DFT results

1. half-Heusler ZrPtSn: r2SCAN+rVV10 volume per atom 21.4 Å3/atom
2. AgZn2AlSe4 in I-42m: r²SCAN volume per atom 23.7 Å3/atom
3. CdZnPb2As4 in I-4: HSE06+D3 volume per atom 27.0 Å3/atom
4. V10Ge3Si3 in Fmm2: GGA-PBEsol volume per atom 13.1 Å3/atom
5. tetragonal Zr<sub>2</sub>As<sub>3</sub>Se in P4mm: r²SCAN volume per atom 19.5 Å3/atom
6. TiCrRh2B2 in P-62m: r²SCAN volume per atom 11.1 Å3/atom
7. monoclinic Ca<sub>6</sub>OS<sub>5</sub> in C2/m: HSE06 volume per atom 21.5 Å3/atom
8. tetragonal SrAg<sub>2</sub>Sn<sub>2</sub> in I4/mmm: r²SCAN volume per atom 25.7 Å3/atom [measured: volume 25.58 Å³/atom (diffraction)]
9. monoclinic Ag<sub>2</sub>ZrF<sub>7</sub> in C2/c: PBE0 volume per atom 14.7 Å3/atom
10. trigonal SrBi<sub>2</sub>O<sub>6</sub> in P-31m: r²SCAN volume per atom 16.0 Å3/atom [measured: volume 15.77 Å³/atom (diffraction)]
11. monoclinic Y<sub>4</sub>Ga<sub>2</sub>O in P2<sub>1</sub>/m: r²SCAN volume per atom 24.4 Å3/atom
12. orthorhombic Sc<sub>3</sub>Ir<sub>4</sub>Al in Pmmm: r²SCAN volume per atom 15.8 Å3/atom